{"compound": "delta2-MoN", "method": "PET-OMAD-S (machine-learned potential)", "mean atomic volume [Å^3/atom]": 9.8, "experiment": "MoN (P63mc): volume 10.01 Å³/atom (diffraction)"}
{"compound": "V3TaO8", "space_group": "Cmmm", "system": "-1.6% biaxial strain in the (100) plane", "method": "PET-OMat-S (machine-learned potential)", "mean atomic volume [Å^3/atom]": 10.6}
{"compound": "Al5Ti3", "space_group": "Pmmm", "method": "GGA-PBEsol", "mean atomic volume [Å^3/atom]": 15.6}
{"compound": "Zr2PbSrO6", "space_group": "P4/mmm", "method": "optB88-vdW", "mean atomic volume [Å^3/atom]": 14.6}